Computed values

Formula & Symmetry & Case & Method & Volume [Å³/atom] & lab value \\
\hline
tetragonal ZnSnO$_{2}$ & P4mm, No. 99 & - & PBE+D3(BJ) & 17 & - \\
marcasite FeS2 & Pnnm & - & LDA & 13 & volume = 13.61 Å³/atom (diffraction) \\
tetragonal TaInBa$_{2}$O$_{6}$ & P4/mmm, No. 123 & -1.5% equibiaxial strain in (110) & PBEsol & 14 & - \\
orthorhombic AgNaSe & Pnma, No. 62 & at 8 gigapascals & PET-OMat-S+D3(BJ) (machine-learned potential) & 18 & - \\
trigonal Al$_{4}$Te$_{2}$SeS & P3m1, No. 156 & - & PBE+D3(BJ) & 27 & - \\
Zn₃SSeTe & P3m1, #156 & ε_biax = -1.5% in the (0001) plane & Stillinger-Weber (force field) & 24 & - \\
hexagonal Co$_{3}$CrC$_{3}$ & P6$_{3}$/mmc, No. 194 & - & PBE & 9 & - \\
rhombohedral SnInCo$_{3}$S$_{2}$ & R-3m, No. 166 & +3% equibiaxial strain in (11-20) & PBE & 17 & - \\
monoclinic AlGa$_{7}$As$_{6}$Sb$_{2}$ & Pm, No. 6 & - & MACE-MPA-0 (machine-learned potential) & 25 & - \\
tetragonal B$_{2}$NAs & P-4m2, No. 115 & +1% equibiaxial strain in (110) & LDA & 9 & - \\
monoclinic Sn$_{2}$Cu$_{5}$Ag & Pm, No. 6 & +1% equibiaxial strain in (100) & PBEsol & 15 & - \\
wurtzite ZnS & P63mc & started as wurtzite & SevenNet-l3i5+D3(BJ) (machine-learned potential) & 20 & volume = 19.81 Å³/atom (diffraction) \\